With HSE, we obtain for ZrAlSe (P4/nmm) a near-Fermi-level density of states (DOS, window half-width ≈ 0.4 eV) of 0.553 states/eV per atom.
With SevenNet-l3i5 (machine-learned potential), we obtain for a neutral F vacancy (next to 3 Mg) in Mg3CdF8 (Cmmm) (24-atom cell, from the pure elements) an energy of formation of 5.81 eV.
Calculations on AgRuO$_{3}$ (Pmmm) with GGA-PBEsol yield a near-Fermi-level density of states (DOS, window half-width ≈ 0.4 eV) of 0.602 states/eV per atom.
Calculations on neutral Ni on the Sb site (NiSb) in Ni$_{4}$Sr$_{3}$Sb$_{4}$ (I$\bar{4}$2m) (33 atoms per supercell, pure elements as reference) with MACE-MPA-0 (machine-learned potential) yield an energy of formation of 1.82 eV.
With r²SCAN, we obtain for Cs2BaZn2S4 (C2/m) a ΔH$_{f}$ of -1.45 eV/atom.
With r2SCAN+rVV10, we obtain for an O-for-Cl substitution (OCl) (site 1 of 2) in AuCs$_{4}$HCl$_{2}$ (P2/m) (1 in every 8 substituted) (remark: doubtful: it includes the strain energy of another functional's geometry) a ΔE$_{sub}$ of 3.11 eV.
With OFR2, we obtain for IrY$_{4}$Si$_{7}$ (Cmcm) (dopants on mutually distant sites) (remark: doubtful: it includes the strain energy of another functional's geometry) a pair binding energy (negative = bound) of 0.781 eV.
Calculations on Zn$_{2}$AuMg (I$\bar{4}$m2) with PET-MAD-S 1.6 (machine-learned potential) yield a ΔH$_{f}$ of -0.27 eV/atom.
With r2SCAN+rVV10+SOC, we obtain for Mo$_{4}$W$_{5}$Ta(110) surface (P4/mmm) (4.5 Å slab) a work function Φ of 4.71 eV.
With PET-OMat-S (machine-learned potential), we obtain for Pb$_{4}$Ca$_{2}$Se$_{3}$S$_{3}$ (Pmmm) a bulk modulus B$_{0}$ of 49 GPa.
With PET-OMAD-S (machine-learned potential), we obtain for HfO$_{2}$ (C2/m) a cell volume per atom of 14.3 Å³ per atom. Measurements on HfO2 (P21/c) find a volume of 11.53 Å³/atom (diffraction).
With r²SCAN, we obtain for a Mn-for-Ni substitution (MnNi) in InNi$_{2}$O$_{4}$ (I4$_{1}$/amd) (1 in every 8 substituted) a near-Fermi-level density of states (DOS, window half-width ≈ 0.4 eV) of 0.248 states/eV per atom, a spin polarisation of the electronic states near the Fermi level of 77.88 %, a total magnetic moment per cell of 15 Bohr magnetons and a largest on-site spin moment of 2.762 Bohr magnetons.
With GGA-PBEsol, we obtain for ordered La$_{2}$S$_{0.5}$Se$_{2.5}$(100) surface (Immm) (4.3 Å slab) an E$_{vac}$ − E$_{VBM}$ of 5.42 eV.
With HSE, we obtain for the (11-20) surface of YRhAl4Ge2 (R-3m) (4.1 Å film) (remark: doubtful: it includes the strain energy of another functional's geometry) a surface energy σ of 1.23 J m-2.
Calculations on B$_{3}$P$_{2}$As(11$\bar{2}$0) surface (P3m1) (6.5 Å slab) with GGA-PBEsol yield a surface energy σ of 1.94 J m-2.
Calculations on Ta$_{2}$Hf$_{2}$Te$_{3}$SSe$_{4}$ (Cm) with vdW-DF3-opt2 (remark: doubtful: it includes the strain energy of another functional's geometry) yield a ΔH$_{f}$ of -0.90 eV/atom.